Calculated properties

Within HSE06, Ta2La2O7Cl2 (No. 12) is found to have a theoretical energy band gap of 4.54 eV.

SnZnNa2S4 (No. 82) was studied in PBE0, where its theoretical minimum direct energy gap equals 3.88 eV, its density ρ equals 2.98 g/cm3 and its formation energy with respect to competing phases equals 5 meV/atom. When it is measured, the band gap is 3.1 eV (tetragonal).

Cu3MnTi8 (No. 123) was studied in r2SCAN, where its ΔH_f equals -0.09 eV per atom.

Al3Ag2Sr (No. 191) was studied in r2SCAN, where its average volume per atom equals 20.2 Å³ per atom.

Within r2SCAN, InCu4 (No. 74) is found to have an elastic shear modulus of 35 GPa and an E-modulus of 97 GPa.

Within r2SCAN, a (110)-oriented surface of A15 PtNb3 is found to have a work function φ of 3.99 eV.

GaV3C (No. 63) was studied in r2SCAN, where its bulk elastic modulus equals 195 GPa.

CrFeY2O6 (No. 14) was studied in r2SCAN+rVV10, where its magnetization M equals 0.20 μB per atom.

Within G₀W₀@r2SCAN, K2MgC2O6 (No. 166) is found to have a theoretical fundamental band gap from G₀W₀ of 8.28 eV.

α-VAgO3 (No. 15) was studied in r2SCAN+U, where its density ρ equals 4.75 g/cm3 and its formation energy with respect to competing phases equals 7 meV/atom. In experiments on VAgO3 (orthorhombic), the density is 5200 kg/m³.

ordered ZnSn0.5Si0.5N2 (No. 7) was studied in r2SCAN+rVV10, where its bulk elastic modulus equals 182 GPa.

LiCu15Ga16Te16S16 (P1) was studied in r2SCANh, where its ΔH_f equals -0.57 eV per atom.

Within HSE06+D3, VMo7F48 (Immm) is found to have a density ρ of 2.72 g/cm3 and a formation energy with respect to competing phases of 55 meV/atom.

A (010)-oriented surface of NiSi2P3 (No. 44) was studied in r2SCAN (remark: on (010), N next to Si, H to P), where its dissociation barrier of adsorbed NH3 (r2SCAN) equals 0.79 eV, its energy of dissociatively adsorbed NH3 with adjacent fragments, using the r²SCAN functional equals -1.04 eV and its r2SCAN TS energy for NH3 dissociation relative to the gas-phase molecule and clean surface equals -0.364 eV.

The (100) surface of rock-salt YTe (Fm-3m) was studied in r2SCAN+rVV10, where its work function φ equals 3.27 eV.

c-HfO2 was studied in r2SCAN, where its average volume per atom equals 10.7 Å³ per atom. When it is measured, the volume is 11.15 Å³/atom (diffraction).

Within r2SCAN, Hf6InN (R-3) is found to have a magnetization M of 0.00 μB per atom.

Within r2SCAN, a (10-1)-oriented surface of WMg3O6 (No. 14) is found to have a surface energy σ of 1.14 J/m^2.

Within HSE06, HoCl2F (No. 15) (remark: 4f levels left out) is found to have a theoretical energy band gap of 6.32 eV.

Within DD-r2SCANH with spin-orbit coupling, NbCu2KS4 (No. 40) is found to have a theoretical energy band gap of 3.26 eV.

Within r2SCAN, Cu3O2 (No. 166) is found to have a density ρ of 5.89 g/cm3, a formation energy with respect to competing phases of 129 meV/atom, an E_coh per atom of 3.96 eV per atom and a Fermi-level density of states of 0.19 per eV per atom.

Within r2SCAN, Ba3La4O9 (Cc) is found to have a ΔH_f of -3.31 eV per atom.

Pd5Ta (No. 12) (slab: large) was studied in RPBE (remark: +0.26 eV and +0.22 eV on other faces), where its E_ads(O) − E_ads(CO) (RPBE) equals 1.012 eV.

Within evGW0 from r2SCAN, β-NaFeO2-type MgSiN2 is found to have a lowest direct quasiparticle bandgap at the evGW₀ level of 6.97 eV. In experiments on MgSiN2 (Pna21), the smallest direct gap is 6.35 eV (film, optical transmittance).

Within r2SCAN, Cu4LaSr (No. 71) is found to have a density ρ of 6.25 g/cm3, a formation energy with respect to competing phases of 32 meV/atom, an E_coh per atom of 3.66 eV per atom and a Fermi-level density of states of 0.63 per eV per atom.

Within PBEsol, a (213)-oriented surface of V5GeSi2 (No. 140) is found to have a surface energy σ of 2.45 J/m^2.

Within rev-vdW-DF2, AlYC (No. 63) is found to have a ΔH_f of -0.50 eV per atom.

The (112) surface of YB2C2 (P4/mbm) was studied in r2SCAN, where its work function φ equals 2.59 eV.

Within r2SCAN, a (10-1)-oriented surface of Cu8Ba8O19 (No. 1) is found to have a surface energy σ of 0.80 J/m^2.

Within HSE06, InBiS2 (No. 11) is found to have a theoretical energy band gap of 0.20 eV.

Within an optimally tuned hybrid with spin-orbit coupling, CsAsSe3 (No. 4) is found to have a theoretical energy band gap of 2.53 eV.

Within r2SCAN, a (111)-oriented surface of VHfSi (No. 129) is found to have a work function φ of 4.41 eV.